- TiSiO4 [F-43m], Hf_Ti defect, 12.5% Hf doping: HSE06 hybrid DFT cell parameter a 7.910 Å, average of the 4 shortest interatomic distances from the doping site 1.913 Å, ΔV_atom/V_atom 1.558 %
- Cu3AgNb4O12 [P1]: r2SCANh (remark: doubtful: it includes the strain energy of another functional's geometry) mixing enthalpy with respect to P21/c CuNbO3 and P21/c AgNbO3 18.03 meV/atom
- PtSi3P2 [P1], Ga_Si defect (site 3 of 6), 1 out of 24: r2SCAN+SOC (remark: doubtful: it includes the strain energy of another functional's geometry) ΔE_sub 0.56 eV
- Rb2TiBrCl5 [I4mm]: DFT (PBEsol) formation energy from the elements -1.85 eV/atom
- ZrCuSi [Pnma]: r2SCAN meta-GGA near-Fermi-level density of states (DOS, window half-width ≈ 0.4 eV) 0.413 states/eV per atom
- MoO3 [P1], Va_Mo^0 defect (site 3 of 4), supercell size: 32 atoms: HSE06 hybrid DFT calculated width of the largest electronic gap close to EF 2.304 eV, calculated HOMO-LUMO energy gap ΔEHL 2.304 eV, net spin magnetic moment per cell 4 μB, largest on-site spin moment 1.408 μB [observed: undoped MoO3 (Pnma): optical gap = 3.05 eV]
- Cs4HgP2 [R-3m], P_Hg^0 defect, relative to the pure elements, supercell of 28 atoms: r2SCAN meta-GGA defect formation enthalpy ΔHf 0.25 eV
- PuCl3 [P63/m], (0001) surface, 6.2 Å film: PET-OMat-S (machine-learned potential) surface energy per unit area 0.30 J/m²
- EuHg3, thin film exposing the (0001) face, ~8 Å thick, outermost Eu replaced by Cd: DFT (PBEsol) net magnetization 0.63 μB per atom
- Ti3SiCN [P-3m1], O substituting for C, 1 in 8: DFT (PBEsol) near-Fermi-level density of states (DOS, window half-width ≈ 0.4 eV) 0.362 states/eV per atom
- YScPd [P31m], In_Sc defect, 1 out of 9: DFT (PBEsol) near-Fermi-level density of states (DOS, window half-width ≈ 0.4 eV) 0.989 states/eV per atom
- RuIr5 [Cmmm], (100) surface, 3.8 Å film: DFT-LDA work function 5.32 eV
- SrPt3 [R-3m], neutral O interstitial, 36-atom cell, Sr-rich: HSE06 hybrid DFT (remark: doubtful: it includes the strain energy of another functional's geometry) defect formation enthalpy ΔHf -0.37 eV
- YPt2B2C [I4/mmm]: DFT (PBEsol) bulk modulus B 222 GPa
- orthorhombic PtSi [Pnma]: r2SCAN meta-GGA mass per unit volume 12.29 g/cm3, mean nearest-neighbor separation 2.416 Å, cell parameter a 5.607 Å, b-axis lattice constant 3.611 Å, c lattice constant 5.957 Å, mean nearest-neighbour (NN) distance of platinum for a coordination number of 10 2.679 Å [observed: density = 12.4 g/cm³ (orthorhombic, 298 K), a = 5.595, b = 3.603, c = 5.932 Å (diffraction, on the paper's own axes)]
- LaLuO3 [P3m1], (11-20) facet, 3.7 Å slab: AM05 ionisation energy 4.23 eV
- NiAg2Cu5 [Pmmm], neutral Ni vacancy, 32-atom cell: LDA (VWN) near-Fermi-level density of states (DOS, window half-width ≈ 0.4 eV) 0.415 states/eV per atom
- Nb5S4 [I4/m], (101) facet, 6.2 Å slab: DFT (PBEsol) work function 3.71 eV
- CaRuCoAs2 [I-4m2], (100) surface, 7.9 Å film: HSE06 hybrid DFT work function 4.25 eV
- V2GaC MAX phase, Ni_Ga defect, 1 out of 8: DFT (PBEsol) near-Fermi-level density of states (DOS, window half-width ≈ 0.4 eV) 0.574 states/eV per atom
- La6NSe3S2 [C2/m]: DFT (PBEsol) bulk modulus B 85 GPa
- Zr4CuAs [P4/mcc]: DFT-LDA (remark: doubtful: it includes the strain energy of another functional's geometry) formation energy from the elements -0.51 eV/atom
- L12 Fe3Pt [Pm-3m]: HISS (remark: doubtful: the run may have ended in a false, metastable or unconverged electronic or spin state) near-Fermi-level density of states (DOS, window half-width ≈ 0.4 eV) 0.594 states/eV per atom, spin polarization near the Fermi level -74.31 %, largest on-site spin moment 3.290 μB [observed: ordered moment = 2.7 μB (for Fe)]
- Ta3B2, thin film exposing the (101) face, thickness: approx. 9 Å: DFT (PBEsol) cell parameter a 6.156 Å, b-axis lattice constant 6.969 Å, mean nearest-neighbor separation 2.177 Å, vertical distance between the top and bottom atoms 7.864 Å